ZrSc2PbO6 (R32, No. 155)
functional: DFT (PBEsol)
lattice parameter a: 5.647 Å
lattice constant c: 13.76 Å
D_calc: 6.349 g/cm^3
mean NN distance: 2.051 Å
distance from scandium to the closest atom in its first coordination shell: 2.026 Å
longest Sc bond length in the first coordination shell: 2.169 Å

protoenstatite (MgSiO3), -2.4% (001) biaxial strain
functional: DFT-LDA
lattice parameter a: 8.988 Å
b-axis lattice constant: 8.413 Å
lattice constant c: 5.363 Å
D_calc: 3.288 g/cm^3
mean NN distance: 1.680 Å
distance from silicon to the closest atom in its first coordination shell: 1.585 Å
experiment: MgSiO3 (Pbcn): a = 9.25, b = 8.74, c = 5.32 Å (diffraction, on the paper's own axes); unstrained MgSiO3 (protoenstatite, Pbcn): density 3.1 g/cm³ (theoretical (X-ray) density)

8H-ZnS, -1% (0001) biaxial strain
functional: DFT (PBE)
lattice parameter a: 3.807 Å
lattice constant c: 25.30 Å
D_calc: 4.076 g/cm^3
mean NN distance: 2.342 Å
distance from zinc to the closest atom in its first coordination shell: 2.342 Å
longest Zn bond length in the first coordination shell: 2.356 Å
experiment: unstrained ZnS (8H, P63mc): a = 3.82, c = 24.96 Å; unstrained ZnS (β, hexagonal 6mm, P63mc): density 4.1 g/cm³ (single crystal)

CaHfAs2 (R-3m), +1% biaxial strain in the (0001) plane
functional: DFT (PBEsol)
lattice parameter a: 3.926 Å
lattice constant c: 20.00 Å
D_calc: 6.873 g/cm^3
mean NN distance: 2.767 Å
distance from calcium to the closest atom in its first coordination shell: 2.916 Å
longest Ca bond length in the first coordination shell: 2.916 Å

CrCaP (I4_1md, No. 109)
functional: DFT (PBE)
lattice parameter a: 4.155 Å
lattice constant c: 42.74 Å

Fe3Ir (Cmmm, No. 65), at p = 4 GPa
functional: DFT (r2SCAN)
lattice parameter a: 2.842 Å
b-axis lattice constant: 4.330 Å
lattice constant c: 8.213 Å
D_calc: 11.82 g/cm^3
mean NN distance: 2.462 Å
mean bond length between the Fe site and its 14 nearest neighbours: 2.700 Å

Co3Ru3WTa (P4mm, No. 99), -1.5% (001) biaxial strain
functional: DFT (r2SCAN)
lattice parameter a: 3.686 Å
lattice constant c: 7.546 Å
D_calc: 13.69 g/cm^3
mean NN distance: 2.576 Å
distance from tungsten to the closest atom in its first coordination shell: 2.599 Å
longest W bond length in the first coordination shell: 2.696 Å

WVC2 (Pmm2), -1.5% biaxial strain in the (100) plane
functional: DFT (PBE)
lattice parameter a: 2.795 Å
b-axis lattice constant: 2.837 Å
lattice constant c: 4.906 Å
D_calc: 11.05 g/cm^3
mean NN distance: 2.142 Å
distance from tungsten to the closest atom in its first coordination shell: 2.165 Å